H₄CoO₂Cl₂ [C2/m, #12] by PBEsol => maximum local spin moment 2.518 Bohr magnetons; vs experiment: ordered moment 3.3 μB (single crystal, for Co, neutron diffraction)
gamma-gallium monoselenide, 2D sheet, 3 layers thick by r2SCAN+rVV10 (remark: doubtful) => ionisation energy 5.54 eV; vs experiment: GaSe (phase not stated): ionisation energy 5.4 eV
rhombohedral GeSe [R3m], sheet, 1 layer by LDA => cleavage energy Ecl 0.58 J m-2
alpha-HAlO₂(010), d_slab = 7.1 Å by PBE0@PBE => ionisation energy 8.31 eV